| formula | space group | case | theory | remark | result | experiment |
|---|---|---|---|---|---|---|
| VWS2Se2 | No. 164 | - | rVV10 | - | lowest optical-branch frequency at the BZ center (negative for an imaginary mode) 15.66 cm^-1 | - |
| monoclinic Mg$_3$WN$_4$ | C2/m, #12 | +0.5% biaxial strain in the (001) plane | RS-DDH | - | calculated energy band gap 3.39 eV | - |
| trigonal CaSn$_2$Te$_3$ | P-3m1, #164 | - | PBEsol | - | V/N 31.4 Å³ per atom | - |
| monoclinic Ru$_4$Cu$_3$Al$_3$ | Cm, #8 | - | PET-OMat-S (machine-learned potential) | - | V/N 13.3 Å³ per atom | - |
| orthorhombic Ba$_3$Mg$_6$Pt$_3$Ag$_2$Au | Fmm2, #42 | -1.5% biaxial strain in the (010) plane | HSE06 | doubtful: the average over energy may be far from the value at the Fermi level itself, and can even change the other way | DOS within ~0.4 eV of E$_F$ 0.373 states/eV per atom | - |
| C13H6F3I2N | P212121 | at 2 GPa | LDA | - | V/N 11.4 Å³ per atom | C13H6F3I2N (P212121) at ambient pressure: volume 13.91 Å³/atom (120 K, diffraction) |
| TiSe | P63/mmc | - | HSEsol | - | calculated energy band gap 0.00 eV | - |
| monoclinic Sr$_2$VNbO$_6$ | C2/m, #12 | no spin | PBEsol | - | lattice constant a 9.587 Å; b 5.535 Å; length of lattice vector c 5.536 Å; mass per unit volume 5.748 g/cc; mean nearest-neighbour distance 2.092 Å | - |
| tetragonal Sr$_2$Pd$_3$ZnGe$_4$ | P-4m2, #115 | +1% uniaxial strain along [001], other dimensions held | BEEF-vdW | - | DOS within ~0.2 eV of E$_F$ 0.462 states/eV per atom | - |
| orthorhombic Nb$_2$SbO$_7$F | Cmmm, #65 | +3% biaxial strain in the (001) plane, other dimensions held | PBEsol | - | calculated energy band gap 0.86 eV | - |
| 3R-molybdenum(IV) sulfide | R3m, #160 | - | v2-sregTM | - | calculated energy band gap 1.00 eV | - |
| monoclinic Mg$_3$Zn$_2$CdSe$_3$Te$_3$ | Cm, #8 | - | HSE12s | - | calculated energy band gap 2.30 eV | - |
| cubic tantalum metal (Ta) | Im-3m, #229 | +2.25% shear strain between [001] and [110] | vdW-DF2 | - | DOS within ~0.2 eV of E$_F$ 1.484 states/eV per atom; average Fermi velocity 5.496 10⁵ m/s; elastic strain energy 1.772 meV per atom; shear stress component 1.367 GPa | - |
| tetragonal Ni$_3$Ga | I4/mmm, #139 | -1.5% uniaxial strain along [110] | HISS | - | DOS within ~0.2 eV of E$_F$ 0.401 states/eV per atom; average Fermi velocity 5.484 10⁵ m/s; elastic strain energy 1.083 meV per atom; uniaxial tensile stress (negative in compression) -2.044 GPa | - |
| rhombohedral strontium zincate (SrZnO$_2$) | R-3m, #166 | +2% biaxial strain in the (10-10) plane | PBEsol | - | electron effective mass 0.49 mₑ | - |
| monoclinic Sc$_2$CrMnCSi$_2$ | Cm, #8 | Cm order with 33% unlike pairs | MACE-MPA-0 (machine-learned potential) | - | G$_{Hill}$ 67.92 GPa; Young's modulus (Voigt–Reuss–Hill average) 172.6 GPa; highest Γ-point phonon frequency of the simulation cell 680.2 cm^-1; energy measured from that of the Cm ordering with an unlike-pair fraction of 100% 13.01 meV per atom; Poisson's ratio (Voigt–Reuss–Hill average) 0.271; polycrystalline P-wave velocity 6.989 km/s | - |